Computed values

According to rev-vdW-DF2, CH3SI [P21] has a mean atomic volume of 17.0 A^3/atom.

At the r2SCAN level, FeMn3As2 [P-4m2] shows a mean atomic volume of 15.1 A^3/atom.

At the r2SCAN level, PdKRb [F-43m] shows a mean atomic volume of 41.5 A^3/atom.

At the HSE06 level, HgMg2F6 [C2/m] shows a mean atomic volume of 13.4 A^3/atom.

At the PBE level, In2PtMg2 [Pn-3m] shows a mean atomic volume of 24.8 A^3/atom.

At the r2SCAN level, Tl4CsF5 [C2/m] shows a mean atomic volume of 24.7 A^3/atom.

According to r2SCAN, lithium silicofluoride (Li2SiF6) [R3] has a mean atomic volume of 9.9 A^3/atom.

According to r2SCAN, Mn3N2 [R-3c] has a mean atomic volume of 10.7 A^3/atom.

At the PBE level, SnCaBa [P-62m] shows a mean atomic volume of 38.5 A^3/atom.

At the HSEsol level, cadmium(II) selenide (CdSe) [P4/nmm] shows a mean atomic volume of 24.9 A^3/atom. In the lab, CdSe (P63mc) shows a volume of 28.05 Å³/atom (diffraction).

According to HSE06, HfO2HCl [C2/m] has a mean atomic volume of 14.8 A^3/atom.

According to PBEsol, Ti3PbH [Pm-3m] has a mean atomic volume of 14.4 A^3/atom.

According to PBE, antimonic oxide (Sb2O5) [C2/c] has a mean atomic volume of 12.1 A^3/atom. As measured, it has a volume of 11.37 Å³/atom (diffraction).

At the HSE06+D3 level, NaPbF3 [P63] shows a mean atomic volume of 16.3 A^3/atom.

According to r2SCAN, cubic perovskite potassium metaniobate has a mean atomic volume of 12.8 A^3/atom. When KNbO3 (P4mm) is measured, the volume is 12.98 Å³/atom (diffraction).

At the r²SCAN+rVV10 level, MnZn4N4F [I-4] shows a mean atomic volume of 11.6 A^3/atom.